RuNi2Sn [Fm-3m] by MACE-MPA-0 (machine-learned potential) -> lowest optical-branch frequency at the BZ center (negative for an imaginary mode) 116.2 cm⁻¹
Nb3W3Al2 [Pmm2] by r²SCAN -> mean density of states in a window of roughly ±0.2 eV centred on EF 0.850 states/eV per atom
CuAlSSe [R3m], (11-20) in-plane biaxial strain of -1.5% by GGA-PBE -> lowest optical-branch frequency at the BZ center (negative for an imaginary mode) 54.31 cm⁻¹
CoZn2O3 [Cm] by GGA-PBEsol -> cell length a 5.560 Å, lattice parameter b 9.620 Å, unit-cell parameter c 3.191 Å, density 5.647 g/cm^3, mean distance to the closest neighbouring atom 1.952 Å, lattice parameter β (conventional cell) 125.0 °
Ta2Te5 [I4/mmm] by GGA-PBE -> ΔHf 0.19 eV/atom
ordered SnGe0.5Si1.5N4 [Pm] by PET-OMat-S (machine-learned potential) -> bulk modulus B 128 GPa
cubic SrTiO3 by revPBE -> mean atomic volume 12.5 Å3/atom; vs experiment: volume = 11.85 Å³/atom (diffraction)
AgAu2In [F-43m] by SevenNet-0 (machine-learned potential) (remark: without LO-TO splitting) -> top zone-centre optical mode 106 cm⁻¹
Sr3V2ReO9 [C2] by r²SCAN -> calculated gap between occupied and unoccupied bands at the sampled k-points (may overestimate the band gap, reported as 0 below 0.1 eV) 0.00 eV
ordered Sn0.5Si1.5GeC [Pm], (010) in-plane biaxial strain of -0.8% by r²SCAN -> cell length a 5.058 Å, lattice parameter b 3.607 Å, unit-cell parameter c 7.190 Å, density 4.712 g/cm^3, mean distance to the closest neighbouring atom 2.036 Å, shortest Sn nearest-neighbour distance 2.218 Å
Sb [Im-3m] by MS2 (remark: doubtful: it includes the strain energy of another functional's geometry) -> energy relative to the R-3m phase 150.3 meV per atom
GeBiSbS4, free-standing 2D crystal, in-plane εxx = εyy = +2% by GGA-PBEsol (remark: doubtful) -> electron affinity 5.37 eV